DFT results

When a neutral O vacancy (site 2 of 2) in monoclinic Na5NpO6 in C2/m (36-atom cell) is calculated with GGA-PBEsol (remark: doubtful), the largest spin moment on one atom is 0.941 μB.

When orthorhombic BaAg2VS4 in I222 is calculated with HSE, the largest spin moment on one atom is 0.995 μB.

When MnTiO3 in Pnma is calculated with SOGGA (remark: not the ground state), the largest spin moment on one atom is 4.393 μB. Measurements on MnTiO3 (R-3) find an ordered moment of 4.6 μB (for Mn, neutron diffraction).

When orthorhombic PuWC2 in Pnma is calculated with GGA-PBEsol (remark: doubtful: differences from other cells or methods may come from unequal k-meshes, smearings or other settings), the largest spin moment on one atom is 3.585 μB.

We ran HSE12 on the (11-20) surface of PtNiF2 in R-3m (8.4 Å film) and found that its largest spin moment on one atom is 1.798 μB.

We ran EV93 on K2Cu3Se4O12 in P-1 and found that its largest spin moment on one atom is 0.656 μB.

When tetragonal CaCoF4 in I41/a is calculated with HSE, the largest spin moment on one atom is 2.688 μB.

We ran GGA-PBEsol on a (1 0 0)-oriented surface of tetragonal Co2AgCu in I4/mmm (8.9 Å film) and found that its largest spin moment on one atom is 1.880 μB.

We ran HSE on tetragonal PrTlMo2O8 in P4/nnc and found that its largest spin moment on one atom is 1.889 μB.

When a Si atom occupying a Te lattice site in zinc-blende MgTe (1 in 16) is calculated with r²SCAN (remark: doubtful), the largest spin moment on one atom is 0.759 μB.

When a (0 1 0)-oriented surface of monoclinic Ag2Cr2SiS6 in C2/m (10.2 Å film) is calculated with HSE (remark: not the ground state), the largest spin moment on one atom is 3.116 μB.

We ran PBEsol+U on a neutral Mg vacancy (6-fold site) in Mg2CuTeO6 in P1 (30-atom cell) and found that its largest spin moment on one atom is 0.788 μB.

When a Se atom occupying a Br lattice site (next to 6 K) in trigonal CsK2Br3 in P-3m1 (1 in 12) is calculated with HSE (remark: doubtful), the largest spin moment on one atom is 0.834 μB.

We ran N12-SX on a (110) film of K2NiO2 (about 11 Å thick) and found that its largest spin moment on one atom is 1.363 μB.

We ran r²SCAN on a (0 1 0)-oriented surface of monoclinic GdO2 in C2/m (7.8 Å film) and found that its largest spin moment on one atom is 6.904 μB.

When a neutral La vacancy in LaBiO2Te in I4mm (25-atom cell) is calculated with r²SCAN (remark: doubtful: the cell, or its vacuum, may be too small for this result), the largest spin moment on one atom is 0.343 μB.

When a free-standing 2D crystal of trigonal Mn2CoO6 in P-31m (2 layers) is calculated with HSE03 (remark: doubtful), the largest spin moment on one atom is 2.997 μB.

We ran HSE on orthorhombic YTiO3 (remark: doubtful: differences from other cells or methods may come from unequal k-meshes, smearings or other settings) and found that its largest spin moment on one atom is 0.844 μB. Measurements on it find an ordered moment of 0.753 μB (for Ti, 2 K, neutron powder diffraction).

We ran HSE on the (010) surface of VRuO3 in P-1 (8.5 Å film) (remark: doubtful: the run may have ended in a false, metastable or unconverged electronic or spin state) and found that its largest spin moment on one atom is 1.511 μB.

When a (1 0 0)-oriented surface of tetragonal Nb4CrN5 in I4/m (6.9 Å film) is calculated with GGA-PBEsol (remark: doubtful: the result may have an error that comes from the set-up or the analysis), the largest spin moment on one atom is 2.622 μB.

We ran HSE12s on rhombohedral NaMnCl3 in R-3 and found that its largest spin moment on one atom is 4.673 μB.

We ran HISS on a (0 0 1)-oriented surface of monoclinic AgFeO2 in C2/c (7.4 Å film) (remark: doubtful: the run may have ended in a false, metastable or unconverged electronic or spin state) and found that its largest spin moment on one atom is 2.599 μB.

We ran GGA-PBEsol on a (1 1 0)-oriented surface of tetragonal Zr3Fe in P4/mmm (9.0 Å film) (remark: doubtful) and found that its largest spin moment on one atom is 0.379 μB.

We ran HSE on orthorhombic PdCrO4 in Cmmm and found that its largest spin moment on one atom is 2.043 μB.